Computed values

With LDA, we obtain for a barium dopant on a rubidium site in Cs₃RbBr₄ (I4/mmm) (site fraction 1/5) (remark: doubtful: it includes the strain energy of another functional's geometry) a ΔE_sub of 0.6 eV.
Calculations on AgTaO3 (P4/mbm) with r2SCAN yield a volume per atom of 12 Å^3/atom. In experiments on AgTaO3 (R3c), the volume is 12.10 Å³/atom (diffraction).
With r2SCAN, we obtain for Rb₂PdCl₃I (Amm2) (remark: doubtful) a harmonic mean of the directional hole effective masses of 2.035 m_e.
With HSE06, we obtain for Nb₂O₅ (P1̄) a cell parameter a of 3.814 Å, a b of 3.977 Å and a lattice parameter c of 6.691 Å.